PBE run on KCrAs₂S₇ (C2), Te_S defect (site 1 of 4), 1/21 substitution finished: calculated largest energy gap near the Fermi level = 0.459 eV, calculated electronic gap between occupied and empty levels = 0.459 eV
MACE-MPA-0 (machine-learned potential) run on YBiGa₂O₆ (R3) finished: mean atomic volume = 12.2 Å3/atom
MACE-MPA-0 (machine-learned potential) run on η-Ta₂N₃ (Pnma) finished: formation enthalpy = -1.11 eV/atom
rev-vdW-DF2 run on B₁₂GeC₂ (Cm), Si_B defect (site 2 of 8), 1/24 substitution (remark: doubtful) finished: total spin moment per cell = 0.210 μB, highest spin moment of any atom = 0.040 μB
PET-OMat-S (machine-learned potential) run on TaNb (P4/nmm) finished: formation enthalpy = 0.00 eV/atom
HSE06 run on MoS₂, In_Mo defect in a sheet, 1/12 substitution (remark: doubtful: the step to a band edge, which was taken from another method's bands, may not hold here) finished: E_vac − E_CBM = 5.11 eV
PBE+D3(BJ) run on ReSSe (P-3m1) finished: density of states N(E) averaged over approximately EF ± 0.2 eV = 0.565 states/eV per atom
LDA run on Y2TaNbO8 (C2), neutral H interstitial, 24-atom cell, from the pure elements (remark: doubtful: it includes the strain energy of another functional's geometry) finished: defect formation enthalpy ΔHf = 1.16 eV
r²SCAN run on LaYO₃ (R32), (101̄0) face, 3.5-Å-thick slab finished: ⟨dNN⟩ = 2.173 Å, distance between the top and bottom atomic planes of the slab = 3.242 Å, smallest interatomic separation = 2.095 Å
PBE run on monoclinic RbTaO3 (C2/m), N substituting for O (site 2 of 4), 8.33% N finished: total spin moment per cell = 1 μB, highest spin moment of any atom = 0.818 μB
LDA run on rocksalt NaH, (110) face, 8.5-Å-thick slab finished: γ_surf = 0.60 J/m²
PBE run on InGa₂N₃ (P3m1), neutral V_Ga defect (site 1 of 4), 36-site supercell finished: avg. 1NN radial relaxation around the defect (+ outward, − inward) = 0.330 Å, displacement d_max of the most displaced host atom = 0.362 Å
PW91 run on HfSeTe, I_Te defect in a sheet, I doping level: 25% (remark: doubtful) finished: vacuum work function = 4.44 eV
PET-MAD-S 1.6 (machine-learned potential) run on NbVC2 (R-3m), neutral Nb vacancy, 28-atom cell, from the pure elements finished: defect formation enthalpy ΔHf = 4.61 eV
PET-MAD-S 1.6+D3(BJ) (machine-learned potential) run on HfZr₂Se₆ (R3̄), two-dimensional (2D) nanosheet, 1 monolayer finished: cleavage energy Ecl = 0.34 J/m²
PBEsol run on sulvanite-type Cu3TaSe4 (P-43m) finished: orientationally averaged effective hole mass (harmonic average) = 0.588 m₀
PW91 run on BaCuP (P6₃/mmc), (112̄0) face, 8.5-Å-thick slab finished: E_vac − E_CBM = 2.03 eV
LDA run on Ti₂CN (P4/mmm), (110) face, 4.2-Å-thick slab finished: vacuum work function = 3.53 eV
PBE run on D022 VNi₃, (100) face, 5.2-Å-thick slab (remark: doubtful: it includes the strain energy of another functional's geometry) finished: γ_surf = 2.72 J/m²
LDA run on CoNiGeSi (P21/m), (001) surface, 11.7 Å film finished: calculated VBM–CBM gap = 0.00 eV
LDA run on α-cristobalite SiO₂, (001) face, 7.1-Å-thick slab (remark: doubtful: it includes the strain energy of another functional's geometry) finished: γ_surf = 2.14 J/m²; vs experiment: SiO2 (amorphous): mean surface energy 0.259 J/m² (296 K, surface in air, HF solution calorimetry)
PBEsol run on ordered In₀.₅Ga₀.₅AlSe₃ (P1) finished: bulk modulus B0 = 30 GPa
HSE06@PBE run on gamma-InSe (R3m), two-dimensional (2D) nanosheet, 1 monolayer finished: IP = 6.38 eV
r²SCAN run on VN (P6₃/mmc), S_N defect, S doping level: 12.5% finished: density of states N(E) averaged over approximately EF ± 0.4 eV = 0.547 states/eV per atom
PBE run on InS (Pnnm), As_S defect, As doping level: 12.5% finished: cell parameter a = 4.809 Å, b-axis length = 10.67 Å, c = 4.041 Å, avg. dopant–NN distance (3 neighbors) = 2.673 Å, volume change per atom = 0.749 %
mBJ run on Li₂IrReO₆ (R3), Nb_Re defect, 1/4 substitution finished: calculated largest energy gap near the Fermi level = 0.287 eV, calculated electronic gap between occupied and empty levels = 0.000 eV
PBE run on CuAl2-type Zr₂Ni finished: mean atomic volume = 18.4 Å3/atom; vs experiment: volume 18.47 Å³/atom (diffraction)
PBEsol run on CeNiAs (P6₃/mmc) finished: shear modulus (VRH average) = 53.83 GPa, aggregate Young's modulus Y (VRH) = 139.8 GPa, elastic stiffness coefficient c11 = 205.6 GPa, elastic stiffness coefficient c12 = 112.7 GPa, elastic stiffness coefficient c13 = 67.33 GPa, elastic stiffness coefficient c33 = 158.2 GPa
RPBE run on Sr₂TiSnO₆ (Fm3̄m) (remark: doubtful) finished: orientationally averaged effective hole mass (harmonic average) = 1.138 m₀
LDA run on gray As (R3̄m), two-dimensional (2D) nanosheet, 1 monolayer finished: IP = 5.40 eV
r²SCAN run on rhombohedral KNbO₃, neutral V_Nb defect, 35-site supercell finished: total spin moment per cell = 5 μB, highest spin moment of any atom = 0.750 μB
PBEsol run on ordered In₀.₇₅Ga₀.₂₅As (Amm2), neutral V_As defect (next to 2 Ga and 2 In), 32-site supercell (remark: doubtful) finished: total spin moment per cell = 0.444 μB, highest spin moment of any atom = 0.045 μB